Simulation summary

At the r2SCAN+rVV10 level, Ge₂Si₇Cl (No. 166) shows a computed VBM–CBM gap of 0.58 eV.

According to r2SCAN meta-GGA, Mo₄Sr₃O₁₃ (No. 139) has a computed VBM–CBM gap of 0.00 eV.

According to HSE06 hybrid DFT, ZnCN2 (Fdd2) has a computed VBM–CBM gap of 5.07 eV. Experiment gives ZnCN2 (I-42d) a band gap of 4.32 eV (indirect gap).

According to r2SCAN meta-GGA, Co₃K₂Se₄ (No. 72) has a computed VBM–CBM gap of 0.94 eV.